Calculated properties

GeClF (space group Pnma) was studied in r2SCAN+rVV10, where its theoretical band gap equals 3.2 eV.
Within HSE06 hybrid DFT, Ga3Al2P2Sb3 (space group R3m) (+1% (0001) biaxial strain) is found to have a theoretical smallest direct gap of 0.821 eV, an energy relative to the unstrained cell of 2.323 meV/atom and a mean in-plane stress, positive in tension of 1.444 GPa.
Pb2ZnO3 (space group Immm) was studied in r2SCAN+rVV10, where its hole mass (harmonic mean over directions) equals 0.305 m_e.
Within r2SCAN meta-GGA, K2NiF4-type strontium orthotitanate is found to have a static dielectric constant of 59. When it is measured, the static permittivity is 37 (ceramic, microwave frequency).
Within DFT (PBEsol), ScLuO3 (space group P-6m2) is found to have a mean electron effective mass of 0.43 m_e.
Within PET-MAD-S 1.6 (machine-learned potential), TiMoAl (space group P63/mmc) is found to have a bulk modulus of 154 GPa.
Within PET-OMAD-S (machine-learned potential), MgV4GaC2 (space group P-6m2) (remark: without LO-TO splitting) is found to have a highest zone-center phonon frequency of 711 cm-1.
TiGeO4 (space group I-4m2) was studied in r2SCAN+D3(BJ)-ATM, where its lowest optical phonon at the zone centre (negative if imaginary) equals 196.5 cm⁻¹, its mean electronic relative permittivity equals 4.848, its long-wavelength refractive index (mean over directions) equals 2.202 and its birefringence (extraordinary less ordinary index) equals 0.022.
Within MACE-MPA-0+D3(BJ) (machine-learned potential), CaC2N2SeS (space group P-1) (remark: doubtful: the cell and its end members may not have kept one structure) is found to have an energy of mixing from CaC2N2S2 and CaC2N2Se2 in the C2/c structure of 4.763 meV/atom.
Within AM05, Cd4TeSe3 (space group Pm-3m) is found to have a density of states within about 0.2 eV of the Fermi level of 0.296 states/eV per atom.
Within DFT (PBEsol), ScIr3Al2 (space group P4/mmm) is found to have a density of states within about 0.2 eV of the Fermi level of 0.262 states/eV per atom, a shear modulus (Hill average) of 87.62 GPa, a Young's modulus (Hill average) of 232.2 GPa, an elastic constant C11 of 324.8 GPa, an elastic constant C12 of 132.9 GPa and an elastic constant C13 of 201.3 GPa.
MgNaN (space group Ama2) was studied in DFT (PBEsol) (remark: without LO-TO splitting), where its highest zone-center phonon frequency equals 578 cm-1.
Within DFT (PBEsol), SrMo2O4 (space group I41/amd) is found to have a formation energy of -1.9 eV/atom.
ZrCoNiSi2 (space group I-4m2) was studied in r2SCAN meta-GGA (remark: without LO-TO splitting), where its highest zone-center phonon frequency equals 496 cm-1.
NaAgTe (space group Cmme) was studied in TM, where its formation energy equals -0.3 eV/atom.
CuSi (space group Immm) (at a pressure of 2.5 GPa) was studied in HSE06 hybrid DFT, where its theoretical band gap equals 0.0 eV.
Within SG4, Ag8SF6 (space group R-3) is found to have a lowest optical phonon at the zone centre (negative if imaginary) of 23.47 cm⁻¹.
alpha-tin(II) sulfide (space group Pnma) (-3% (001) biaxial strain) was studied in HSE06 hybrid DFT, where its theoretical band gap equals 1.2 eV. Experimentally, unstrained SnS (Pnma) has a band gap of 1.08 eV (300 K, optical absorption).
Within r2SCAN meta-GGA, InTaO4 (space group F-43m) is found to have a formation energy of -2.3 eV/atom.
Within CHGNet 0.3.0 (machine-learned potential), Co4AlIn2Ge (space group Pmmm) (+3% (001) biaxial strain) is found to have a lowest optical phonon at the zone centre (negative if imaginary) of -112.3 cm⁻¹.
NaBaLaI6 (space group P3) was studied in DFT (PBEsol) (remark: doubtful), where its hole mass (harmonic mean over directions) equals 0.633 m_e.
Within DFT (PBEsol), GeSi5 (space group I-4m2) (at a pressure of 1 GPa) (remark: without LO-TO splitting) is found to have a highest zone-center phonon frequency of 502 cm-1.
Within r2SCAN meta-GGA, Ca2PtSn (space group P4/mmm) (remark: doubtful) is found to have a density of states within about 0.2 eV of the Fermi level of 0.308 states/eV per atom and a mean Fermi velocity of 8.963 10⁵ m/s.
Within DFT (PBEsol), layered hexagonal MgMoN2 (+3% (10-10) biaxial strain) is found to have a volume of 10 Å³/atom. In the lab, unstrained MgMoN2 (P63/mmc) shows a volume of 9.68 Å³/atom (298 K, diffraction).